PBE0 run on F2 Kr1 (I4/mmm, #139) finished: volume per atom = 22 Å^3/atom
DFT (r2SCAN) run on Al2 Li15 N2 (P3m1, #156) finished: volume per atom = 19 Å^3/atom
DFT (r2SCAN) run on Al1 Ga2 Ru1 (P4_2/mnm, #136) finished: volume per atom = 17 Å^3/atom
r²SCAN+rVV10 run on Pb2 Sb1 Te8 Y3 (C2/m, #12) finished: volume per atom = 36 Å^3/atom
DFT (r2SCAN) run on C1 Nb1 Ru3 (Pm-3m, #221) finished: volume per atom = 13 Å^3/atom
DFT (r2SCAN) run on Ca1 Cu4 P2 (P4_2/mnm, #136) finished: volume per atom = 14 Å^3/atom
PBE0 run on LiCaPO4 (P31c) finished: volume per atom = 12 Å^3/atom [observed: volume 11.63 Å³/atom (diffraction)]
HSEsol run on MgIn4Se7 (P21) finished: volume per atom = 28 Å^3/atom
hybrid DFT (HSE06) run on Cd2 Hg1 Sb4 Zn1 (Pc, #7) finished: volume per atom = 28 Å^3/atom
DFT (r2SCAN) run on MnFeCoAl2B2 (P2/m) finished: volume per atom = 10 Å^3/atom
DFT (r2SCAN) run on ordered Sn0.625Ge0.125Si0.25 (I-4, #82) finished: volume per atom = 29 Å^3/atom
r²SCAN+U run on Ba1 Cu1 O3 Sr1 (Imm2, #44) finished: volume per atom = 16 Å^3/atom
hybrid DFT (HSE06) run on ZnInGaGeAs4 (Pc) finished: volume per atom = 24 Å^3/atom
DFT (r2SCAN) run on C1 Hf2 O1 (P4/mmm, #123) finished: volume per atom = 12 Å^3/atom
DFT (r2SCAN) run on WFe2B3 (Cmcm) finished: volume per atom = 9 Å^3/atom
r²SCAN+rVV10 run on Cs1 Se3 Y1 Zn1 (Cmcm, #63) finished: volume per atom = 30 Å^3/atom [observed: volume 29.82 Å³/atom (153 K, diffraction)]
r²SCAN+rVV10 run on ZrI2 (P63/mmc) finished: volume per atom = 31 Å^3/atom [observed: ZrI2 (P21/m): volume 31.61 Å³/atom (diffraction)]
r²SCAN+U run on CuPdPt2O4 (P2/m) finished: volume per atom = 12 Å^3/atom
DFT (r2SCAN) run on Cu1 Pt2 (P6_3/mmc, #194) finished: volume per atom = 14 Å^3/atom
DFT (r2SCAN) run on Ir1 O4 Rh1 (P-42_1m, #113) finished: volume per atom = 10 Å^3/atom
vdW-DF-cx run on Ba3 Sn6 Th1 Tl2 (P-3m1, #164) finished: volume per atom = 33 Å^3/atom
r²SCAN+U run on Ta5V7O24 (Pm) finished: volume per atom = 11 Å^3/atom
revTPSS run on ordered Ga0.4Al0.6 (R-3m, #166) finished: volume per atom = 16 Å^3/atom
r²SCAN+U run on Gd1 Mo1 Na1 O6 Ti1 (P2_1, #4) finished: volume per atom = 12 Å^3/atom